DFT results

MoNi₄P (P6̄2m, No. 189)
functional: r2SCAN
mean atomic volume: 11.4 A^3/atom

HgCd₂BeTe₄ (P3, No. 143)
functional: r²SCAN+rVV10
mean atomic volume: 31.4 A^3/atom

SrY₂ZnO₅ (P2₁/m, No. 11)
functional: r²SCAN+rVV10
mean atomic volume: 14.2 A^3/atom

Cs10Ge4MoS16 (Cm)
functional: r2SCAN
mean atomic volume: 36.2 A^3/atom

ZrRuF₈ (Cccm, No. 66)
functional: r²SCAN+rVV10
mean atomic volume: 13.9 A^3/atom

SrVO3F (R3)
functional: r2SCAN
mean atomic volume: 14.5 A^3/atom

Zn3AlCrN4 (R3m)
functional: r2SCAN
mean atomic volume: 11.8 A^3/atom

NaInSnO₄ (P2₁/c, No. 14)
functional: HSE06
mean atomic volume: 12.3 A^3/atom

YMo₄N₅ (Pm, No. 6)
functional: r2SCAN
mean atomic volume: 12.1 A^3/atom

Zr₂FeN (P6₃/mmc, No. 194)
functional: r2SCAN
mean atomic volume: 15.2 A^3/atom

SrLaFe₃O₇ (P2₁, No. 4)
functional: r²SCAN+U
mean atomic volume: 14.7 A^3/atom

CuVO₃ (Im3̄, No. 204)
functional: r2SCAN
mean atomic volume: 9.4 A^3/atom

Cr₂Sn₂S₅ (Cmcm, No. 63)
functional: r²SCAN+rVV10
mean atomic volume: 19.6 A^3/atom

Fe6RhGaN2 (R-3m)
functional: r2SCAN
mean atomic volume: 11.2 A^3/atom

Co4Ni (P63/mmc)
functional: r2SCAN
mean atomic volume: 10.6 A^3/atom

ScMoN₂ (P6₃/mmc, No. 194)
functional: r2SCAN
mean atomic volume: 10.5 A^3/atom

HP3-SiS₂
functional: vdW-DF-cx
mean atomic volume: 21.4 A^3/atom
experiment: volume = 21.34 Å³/atom (diffraction)

orthorhombic PbZrO₃
functional: r²SCANh
mean atomic volume: 14.3 A^3/atom
experiment: volume = 14.27 Å³/atom (100 K, diffraction)

Fr₂KSb (F4̄3m, No. 216)
functional: r²SCAN+rVV10
mean atomic volume: 45.8 A^3/atom

GeIrO₃ (P1̄, No. 2)
functional: r2SCAN
mean atomic volume: 10.4 A^3/atom

Na₃Mg₃Hf₇TaN₁₄ (R3, No. 146)
functional: r2SCAN
mean atomic volume: 11.6 A^3/atom

LiSm₂YTe₅ (P2/c, No. 13)
functional: r2SCAN
mean atomic volume: 33.6 A^3/atom

Tl₅Si₂ (R3̄m, No. 166)
functional: r2SCAN
mean atomic volume: 27.8 A^3/atom

LiFeAs (P4/nmm)
functional: r2SCAN
mean atomic volume: 15.7 A^3/atom
experiment: volume = 14.94 Å³/atom (100 K, diffraction)

LaGaWO₆ (P3̄1c, No. 163)
functional: r2SCAN
mean atomic volume: 13.2 A^3/atom

Mn2Pd (I4/mmm)
functional: r²SCAN+rVV10
mean atomic volume: 14.6 A^3/atom

NiAs-type TiSe
functional: r2SCAN
mean atomic volume: 18.1 A^3/atom
experiment: volume = 17.06 Å³/atom (diffraction)

Ni₃GeS₅ (P3̄m1, No. 164)
functional: r²SCAN+rVV10
mean atomic volume: 16.3 A^3/atom

Hf₆AlP₂ (P4/ncc, No. 130)
functional: r²SCAN+rVV10
mean atomic volume: 18.2 A^3/atom

ReRu (P6̄m2, No. 187)
functional: r2SCAN
mean atomic volume: 14.1 A^3/atom

GaSnNO₄ (Pmn2₁, No. 31)
functional: r²SCAN+rVV10
mean atomic volume: 12.4 A^3/atom

BaTe₃ (P4̄2₁m, No. 113)
functional: r2SCAN
mean atomic volume: 36.2 A^3/atom